{"formula": "RaBaSrSe₃", "sg": "C2/m", "xc": "r²SCAN", "heat of formation [eV/atom]": -2.32}
{"formula": "BaMn₂Bi₂", "sg": "P-3m1", "xc": "SCAN", "remark": "not the ground state", "density of states N(E) averaged over approximately EF ± 0.2 eV [states/eV per atom]": 0.175, "spin polarization near EF [%]": -44.76, "highest spin moment of any atom [Bohr magnetons]": 4.441, "measured": "BaMn2Bi2 (I4/mmm): ordered moment = 3.83 μB (for Mn, at 4 K, by neutron diffraction, on a single crystal)"}
{"formula": "BaSr₂CaO₄", "sg": "Cmmm", "xc": "B3LYP", "theoretical lowest direct band-gap energy E_dir [eV]": 4.722}
{"formula": "MnCo₂", "sg": "Fd-3m", "xc": "r²SCAN", "cell volume per atom [Å3/atom]": 12.2}
{"formula": "ordered W₀.₂₅Mo₀.₇₅N", "sg": "Pmm2", "xc": "mBEEF", "density of states N(E) averaged over approximately EF ± 0.2 eV [states/eV per atom]": 0.529}
{"formula": "Ag₄Al", "sg": "Immm", "xc": "r²SCAN", "remark": "without LO-TO splitting", "top zone-centre optical mode [cm-1]": 210}
{"formula": "InS", "sg": "Pnnm", "case": "-1% biaxial strain in the (100) plane", "xc": "PBEsol", "remark": "without LO-TO splitting", "top zone-centre optical mode [cm-1]": 323, "measured": "unstrained InS (Pnnm): highest zone-centre phonon = 317.6 cm⁻¹ (single crystal, 300 K, Raman scattering)"}
{"formula": "CdHg₄Se₃Te₂", "sg": "Imm2", "case": "+1.6% biaxial strain in the (001) plane", "xc": "HSE06", "cell volume per atom [Å3/atom]": 32.0}
{"formula": "Na₂CdSnSe₄", "sg": "I-4", "xc": "MACE-MPA-0 (machine-learned potential)", "cell volume per atom [Å3/atom]": 31.6}
{"formula": "YWO₄", "sg": "Cmmm", "case": "-2% biaxial strain in the (001) plane", "xc": "r²SCAN", "distance from O to its farthest first-shell neighbor [Å]": 2.346, "relative change in the (001) interplanar spacing [%]": 1.534}
{"formula": "ordered Ge₀.₂Si₀.₈C", "sg": "Imm2", "xc": "GLLB-SC", "remark": "doubtful", "hole effective mass mh* harmonically averaged over directions [m_0]": 0.634}
{"formula": "Zr2InC", "sg": "R3m", "xc": "PBEsol", "cell volume per atom [Å3/atom]": 17.9}